First-principles data

HSE06 run on Cu2SiS3 [Cmc21] finished: computed energy gap = 2.39 eV; vs expt.: Cu2SiS3 (phase not stated): band gap = 2.56 eV
HSE06 run on B2 Li1 Nb1 O6 [No. 148] finished: computed energy gap = 5.06 eV
HSE06 run on B1 H1 K1 O5 P1 [No. 9] finished: computed energy gap = 7.46 eV
PBE run on Ta5RuB4 [Pmm2] finished: computed energy gap = 0.00 eV
PBE run on GaVWO7 [Pm] finished: computed energy gap = 3.72 eV
HSEsol run on Ba1 Cu1 S3 Sc1 [No. 63] finished: computed energy gap = 1.66 eV; vs expt.: optical gap = 2.06 eV (at an unstated temperature, by diffuse reflectance, on a powder)
PBE run on Cs2AgAsSe4 [Fddd] finished: computed energy gap = 0.88 eV
HSE06 run on sodium lutetium tungstate (NaLuW₂O₈) [No. 82] finished: computed energy gap = 5.25 eV